DFT results

* SrAu2SnS4 (I222), (100) surface, 16.2 Å film: PBEsol VBM depth below vacuum 5.46 eV
* rhombohedral SnPbSSe(11-20) slab (R3m), thickness t = 4.2 Å: r²SCAN+rVV10 (remark: doubtful: the cells may differ in a second way, such as a distortion that only some of them made, so their differences needn't come from the stated change) VBM depth below vacuum 4.79 eV
* monoclinic SnEuF₇(001) slab (P2₁), thickness t = 8.1 Å: HSE06 VBM depth below vacuum 11.97 eV
* CaMg2AsSb (P3m1), (11-20) surface, 11.2 Å film: MS-PBEl VBM depth below vacuum 4.35 eV
* orthorhombic ordered Cd₀.₇₅Hg₀.₂₅O(110) slab (Pmn2₁), thickness t = 9.6 Å: LDA VBM depth below vacuum 6.28 eV
* monoclinic Sb₂SSeTe (Cm), isolated sheet, 2-layer-thick film: r²SCAN+D3(BJ) (remark: doubtful) VBM depth below vacuum 5.56 eV
* hexagonal AuAgBa₂As₂(11-20) slab (P-6m2), thickness t = 6.8 Å: v2-sregTM VBM depth below vacuum 3.67 eV
* tetragonal Zn₂HgTe₃(100) slab (I-4m2), thickness t = 6.6 Å: r²SCAN VBM depth below vacuum 5.24 eV
* Al2SiSe (I-42d), (110) surface, 10.1 Å film: PBEsol VBM depth below vacuum 5.14 eV
* Cs2Ni3S4 (Fmmm), (110) surface, 10.1 Å film: HISS VBM depth below vacuum 3.97 eV
* tetragonal zircon VBiO₄(100) slab, thickness t = 3.7 Å: r²SCAN VBM depth below vacuum 7.72 eV
* tetragonal HgK₂GeSe₄(100) slab (I-42m), thickness t = 11.9 Å: BLYP VBM depth below vacuum 4.96 eV
* monoclinic CdSbO₂Cl(010) slab (P2₁/m), thickness t = 6.0 Å: vdW-DF3-opt1 VBM depth below vacuum 6.13 eV
* SnB2O3F2 (P31m), sheet, 1 layer: r²SCAN+rVV10 (remark: doubtful) VBM depth below vacuum 10.56 eV
* monazite-type PbSeO₄(001) slab, thickness t = 3.5 Å: rev-vdW-DF2 VBM depth below vacuum 7.44 eV
* BaCuSeF (P4/nmm), (100) surface, 8.3 Å film: HSE06 VBM depth below vacuum 4.15 eV; vs observed: BaCuSeF (P4/nmm): ionisation energy = 5.17 eV (film, XPS/UPS)
* monoclinic MoZnO₄(001) slab, thickness t = 7.3 Å: HSE06 VBM depth below vacuum 8.58 eV
* rhombohedral Te₂Se (R3m), isolated sheet, 1-layer slab: LDA (remark: doubtful) VBM depth below vacuum 5.78 eV
* MoSSe (Pmma), sheet, 2 layers: rev-vdW-DF2 VBM depth below vacuum 5.49 eV
* orthorhombic SnLi₂K₂Te₄(110) slab (Fmm2), thickness t = 4.3 Å: r²SCAN VBM depth below vacuum 5.45 eV
* trigonal AlInSbAs(11-20) slab (P3m1), thickness t = 4.3 Å: HISS VBM depth below vacuum 5.97 eV
* monoclinic In₂Sr₂O₅(100) slab (C2/m), thickness t = 14.4 Å: HSE06 VBM depth below vacuum 4.65 eV
* β-KBH₄(001) slab, thickness t = 9.8 Å: MS2 VBM depth below vacuum 7.01 eV
* orthorhombic Ga₃N₂P(100) slab (Imm2), thickness t = 6.8 Å: r²SCAN VBM depth below vacuum 5.64 eV